According to PBEsol, rutile-type ZrO₂ (+1% biaxial strain in the (001) plane) has a V/N of 12.9 Å³/atom. Measurements on unstrained ZrO2 (P21/c) find a volume of 11.88 Å³/atom (diffraction).

At the PBEsol level, SnMnIn (P4/nmm, No. 129) shows a min. optical phonon freq. at Γ (imag. as negative) of 67.16 cm-1.

At the r2SCAN level, InAuS₂ (R3̄m, No. 166) shows a V/N of 23.8 Å³/atom.

According to PBEsol, AuY₃Mg₃Si₂ (P6̄2m, No. 189) has a density of states within about 0.2 eV of the Fermi energy of 0.281 states/eV per atom, a Voigt–Reuss–Hill shear modulus of 54.16 GPa, a Young's modulus (Voigt–Reuss–Hill average) of 132.2 GPa, an elastic constant C11 of 141.1 GPa, an elastic constant C12 of 31.40 GPa and an elastic constant C13 of 61.31 GPa.

At the PBEsol level, W₃V (Fm3̄m, No. 225) shows a V/N of 15.0 Å³/atom.

At the LDA level, Zn₂Mg₂Se₃Te (Cm, No. 8) shows a CBM effective mass of 0.11 m_e.

At the HSE12 level, RbNa2Sc3S6 (Cm) (remark: doubtful) shows a hole effective mass m_h* harmonically averaged over directions of 0.556 m_e.

According to LDA, antiperovskite SnSr₃O (Pm3̄m, No. 221) has a maximum zone-centre phonon frequency ω_max of the modelled cell of 263.4 cm-1.

According to r2SCAN, PdIrY₂C (P4/mmm, No. 123) has a calculated VBM–CBM gap of 0.00 eV.

At the PBEsol level, Ag₆Si (C2/m, No. 12) shows a density of states within about 0.2 eV of the Fermi energy of 0.247 states/eV per atom, a Voigt–Reuss–Hill shear modulus of 26.99 GPa, a Young's modulus (Voigt–Reuss–Hill average) of 75.21 GPa, a ν_VRH of 0.393, a longitudinal wave speed c_L in a polycrystal of 3.958 km/s and a transverse sound velocity v_t of the polycrystalline aggregate of 1.660 km/s.

At the HSE06 level, NiV (P4/mmm, No. 123) shows a density of states within about 0.2 eV of the Fermi energy of 0.607 states/eV per atom and a ⟨v_F⟩ of 4.794 10⁵ m/s.

At the HSE06 level, SnFr₂Cl₄ (I4/mmm, No. 139) shows a calculated minimum direct energy gap of 2.121 eV.

At the PET-OMat-S+D3(BJ) (machine-learned potential) level, B2BrI5 (Pm) (at 6 GPa) (remark: without LO-TO splitting) shows a highest phonon wavenumber at q = 0 (without LO–TO splitting) of 762 cm-1.

According to LDA (VWN), CrNb₅ (Cmmm, No. 65) (remark: doubtful: the average over energy may be far from the value at the Fermi level itself, and can even change the other way) has a density of states within about 0.2 eV of the Fermi energy of 1.268 states/eV per atom.

At the PBEsol level, BiScSr₂O₆ (R3̄, No. 148) shows a CBM effective mass of 0.64 m_e.

At the rigid-ion Morse (force field) level, ZnMg₃Ge₂O₈ (R3̄m, No. 166) shows a min. optical phonon freq. at Γ (imag. as negative) of 165.7 cm-1.

According to PBEsol, Al₃Rh (Pm3̄m, No. 221) has a density of states within about 0.2 eV of the Fermi energy of 0.300 states/eV per atom, a ⟨v_F⟩ of 6.464 10⁵ m/s, a Voigt–Reuss–Hill shear modulus of 52.62 GPa, a Young's modulus (Voigt–Reuss–Hill average) of 141.1 GPa, an elastic constant C11 of 217.4 GPa and an elastic constant C12 of 113.3 GPa.

According to PBEsol, GaLi₃ (Fm3̄m, No. 225) (-3.6% biaxial strain in the (110) plane, other dimensions held) has a density of states within about 0.2 eV of the Fermi energy of 0.373 states/eV per atom, a ⟨v_F⟩ of 8.342 10⁵ m/s, an elastic strain energy of 9.993 meV atom⁻¹ and a ⟨σ_∥⟩ (tension positive) of -3.144 GPa.

At the r2SCAN+rVV10 level, clausthalite (PbSe) (+4.5% shear strain between [110] and [001]) shows an average nearest-neighbour interatomic distance of 3.070 Å, a d_min(Se–first shell) of 3.070 Å and a longest Se–X distance (X = first-shell neighbor) of 3.071 Å.

At the LDA level, SnAlMg₂ (I4/mmm, No. 139) shows a formation energy of -0.08 eV per atom.

At the PET-OMAD-S (machine-learned potential) level, ZnHg₂MgCd₂S₆ (Cm, No. 8) shows a V/N of 23.5 Å³/atom.

At the SOGGA level, SrLaO4 (Cm) (remark: doubtful: the average over energy may be far from the value at the Fermi level itself, and can even change the other way) shows a density of states within about 0.2 eV of the Fermi energy of 1.116 states/eV per atom.

At the r2SCAN level, Pb₂GeTe₂F₂ (P4̄m2, No. 115) (on the lattice of Ba2GeTe2F2) (remark: without LO-TO splitting) shows a highest phonon wavenumber at q = 0 (without LO–TO splitting) of 199 cm-1.

At the HSE06 level, GaMg₂Ge (C2, No. 5) shows a V/N of 20.0 Å³/atom.